First-principles data

Crystal & Symmetry & Case & experimental value & Theory & Remark & Result \\
\hline
Ta$_{2}$MoAs$_{6}$ & C222, No. 21 & - & - & optB88-vdW & - & computed E$_{g}$ 0.00 eV \\
YOs$_{2}$ & Fd$\bar{3}$m, No. 227 & - & YOs2 (P63/mmc): formation enthalpy = -0.257 eV/atom (powder, direct synthesis calorimetry at 1473 K) & PBEsol & - & E$_{form}$ -0.23 eV atom⁻¹ \\
C$_{18}$H$_{10}$Cl$_{2}$O$_{2}$S$_{2}$ & P$\bar{1}$, No. 2 & - & - & r²SCAN+D4 & doubtful & reciprocal of the direction-averaged inverse hole effective mass 6.082 m₀ \\
Pd2Ga & I4/mcm & - & - & PET-MAD-S 1.6 (machine-learned potential) & - & lowest optical-branch frequency at the BZ center (negative for an imaginary mode) 76.60 cm^-1 \\
ordered Al$_{0.5}$Ga$_{0.5}$N & P3m1, No. 156 & +1.2% uniaxial strain along [0001] & - & SCAN & - & reciprocal of the direction-averaged inverse hole effective mass 0.605 m₀; E(ε) − E(0) 1.714 meV per atom; longitudinal stress in uniaxial tension (+) or compression (−) 4.425 GPa \\
Fe$_{3}$Au$_{8}$ & C2/m, No. 12 & spins alternating (010) planes & - & r²SCAN+rVV10 & - & computed E$_{g}$ 0.00 eV \\
ordered Al$_{0.25}$Ga$_{0.75}$N & Pmm2, No. 25 & - & Al0.25Ga0.75N (alloy, amorphous): optical gap = 4.1 eV (film, from transmission cutoff near 300 nm, UV-visible transmission) & HSE06 & - & computed E$_{g}$ 3.54 eV \\
Pt$_{2}$Ag & I4/mmm, No. 139 & - & - & vdW-DF-cx & - & volume 15.7 Å3/atom \\
LaC$_{2}$ & C2/m, No. 12 & - & - & PBEsol & - & electronic DOS in a window of about ±0.2 eV centered on the Fermi energy 0.178 states/eV per atom; polycrystalline shear modulus in the Voigt-Reuss-Hill approximation 32.86 GPa; VRH-averaged elastic modulus E 88.45 GPa; Poisson's ratio (Voigt–Reuss–Hill average) 0.346; aggregate compressional wave velocity V$_{P}$ 4.841 km s⁻¹; polycrystalline transverse sound velocity 2.350 km s⁻¹ \\
MnRePt$_{6}$Ni & Fmm2, No. 42 & - & - & PET-OMat-S (machine-learned potential) & - & incompressibility 222 GPa \\
CsKTi$_{2}$O$_{12}$I$_{2}$ & C2, No. 5 & +1.6% biaxial strain in the (001) plane & - & r2SCAN & - & E(ε) − E(0) 1.526 meV per atom; mean in-plane stress (negative in compression) 1.083 GPa \\
LuSeCl & Pmmn, No. 59 & - & - & HSE06+D3 & doubtful & m$_{e}$* 1.79 m₀ \\
Cs$_{2}$NiBr$_{5}$ & P4/mmm, No. 123 & - & - & WC & - & computed E$_{g}$ 0.35 eV \\
SrAuO$_{2}$ & R$\bar{3}$m, No. 166 & - & - & PBEsol & - & computed E$_{g}$ 0.00 eV \\
VNiGe & P4/nmm & - & - & MACE-MPA-0 (machine-learned potential) & - & lowest optical-branch frequency at the BZ center (negative for an imaginary mode) 72.57 cm^-1 \\
V$_{5}$W$_{3}$Pd$_{4}$ & I4mm, No. 107 & I4mm order with 33% unlike pairs & - & PET-OMat-S (machine-learned potential) & - & volume 14.8 Å3/atom \\